Pb4SiGe (P4/mmm), (101) surface, 16.6 Å film by DFT (PBE) → work function 3.67 eV
BiTl(110) surface (F-43m), 9.7 Å film by r2SCAN meta-GGA (remark: doubtful: the cells may differ in a second way, such as a distortion that only some of them made, so their differences needn't come from the stated change) → density of electronic states g(E) within roughly 0.2 eV on either side of the Fermi level 0.106 states/eV per atom
stishovite (O2Si) (P4_2/mnm), (100) surface plane, 6.3 Å film by r2SCAN+rVV10 → ionization potential 9.17 eV; vs measured: O2Si (amorphous): ionisation energy 9.4 eV
BiSbTe3, neutral Bi-on-Sb antisite in a sheet, 20-atom cell, from the pure elements by PET-OMAD-S (machine-learned potential) → formation energy E_f -0.27 eV
CdCoIrSi(110) surface (P4mm), 8.0 Å film by optB88-vdW → work function 4.70 eV
AlBi2Ga (P-4m2) by DFT (PBEsol) → calculated energy gap 0.00 eV
BiNa(110) surface (P4/mmm), 4.8 Å film by r2SCAN+rVV10 (remark: doubtful: it includes the strain energy of another functional's geometry) → specific surface energy 0.34 J/m²
Ge2Si9Sn (Cm) by GFN1-xTB (tight binding) → volume per atom 23.0 Å³/atom
S phase (Al2CuMg) by PET-MAD-S 1.6 (machine-learned potential) → volume per atom 16.2 Å³/atom; vs measured: volume 16.55 Å³/atom (diffraction)
InGaN2 (Pmn21), (100) surface, 6.7 Å film by RPBE → calculated energy gap 1.11 eV; vs measured: In0.5Ga0.5N (alloy, wurtzite, P63mc): band gap 1.75 eV (film, 295 K, optical absorption)
GeNbSiTi(010) surface (Cm), 7.2 Å film by WC → calculated energy gap 0.00 eV
1T-CrTe2 by rVV10 → magnetic moment 0.82 Bohr magnetons per atom; vs measured: saturation moment per atom 0.7 μB (magnetisation)
BiC2V (P6_3mc), free-standing 2D crystal, 2 layers by optB86b-vdW → calculated energy gap 0.00 eV
Al3Pt2 (P-3m1), Si_Al (6-fold site), 1 in 18 by DFT (PBE) → substitution energy E_sub 0.94 eV
Cu2Mn2AsSb (P4mm), neutral As-on-Sb antisite, 24-atom cell by DFT (PBEsol) → density of electronic states g(E) within roughly 0.4 eV on either side of the Fermi level 0.444 states/eV per atom, spin polarization around the Fermi energy 0.69 %, net magnetic moment of the simulation cell (spin only) 0.648 μB, highest spin magnetic moment among all atomic sites 3.353 μB
rock salt CSc(001) surface (Fm-3m), 4.6 Å film by rVV10 → specific surface energy 1.54 J/m²